| crystal | space group | system | functional | remark | top optical phonon [cm⁻¹] | experimental value |
|---|---|---|---|---|---|---|
| L10 AuCu | P4/mmm, no. 123 | - | CHGNet 0.3.0 (machine-learned potential) | without LO-TO splitting | 138 | - |
| SnSi7 | Amm2, no. 38 | biaxially strained by -2% in the (001) plane | PBEsol | doubtful: differences from other cells or methods may come from unequal k-meshes, smearings or other settings; without LO-TO splitting | 498 | - |
| zincblende scandium mononitride | F-43m, no. 216 | - | rSCAN | without LO-TO splitting | 501 | ScN (Fm-3m): highest zone-centre phonon 340.7 cm⁻¹ (film, spectroscopic ellipsometry) |
| KMgSb | P4/nmm, no. 129 | biaxially strained by -4.5% in the (001) plane | LDA | without LO-TO splitting | 292 | - |
| CaPbTi2O6 | I4mm, no. 107 | - | MACE-MPA-0 (machine-learned potential) | without LO-TO splitting | 785 | - |
| L12 Co3Pt | - | - | EAM (force field) | without LO-TO splitting | 278 | - |
| wurtzite gallium(III) arsenide | - | - | MS2 | without LO-TO splitting | 274 | GaAs (P63mc): highest zone-centre phonon 267 cm⁻¹ (nanostructure, Raman scattering at room temperature) |
| Rb2VNbO6 | Fm-3m, no. 225 | - | PBEsol | without LO-TO splitting | 786 | - |
| NaLiHgTe2 | P-4m2, no. 115 | - | PBEsol | without LO-TO splitting | 272 | - |
| CoAuSn8 | C222, no. 21 | - | MACE-MPA-0 (machine-learned potential) | without LO-TO splitting | 178 | - |
| MgZn | P-6m2 | - | PBE+D4 | without LO-TO splitting | 258 | - |
| Ta2GeSn | P3m1, no. 156 | - | PBEsol | without LO-TO splitting | 243 | - |
| VTa2NbO8 | Cmm2, no. 35 | - | SevenNet-0 (machine-learned potential) | without LO-TO splitting | 717 | - |
| wurtzite zinc sulphide | - | +2.4% [11-20] uniaxial strain | r2SCAN | without LO-TO splitting | 340 | unstrained ZnS (F-43m): highest zone-centre phonon 277 cm⁻¹ (Raman scattering at room temperature) |
| BST50 (BaSrTi2O6) | Amm2, no. 38 | - | PBEsol | without LO-TO splitting | 764 | - |
| W2SeTe3 | - | nanosheet, +1.5% in-plane uniaxial strain perpendicular to the shortest lattice vector | PET-OMat-S (machine-learned potential) | without LO-TO splitting | 258 | - |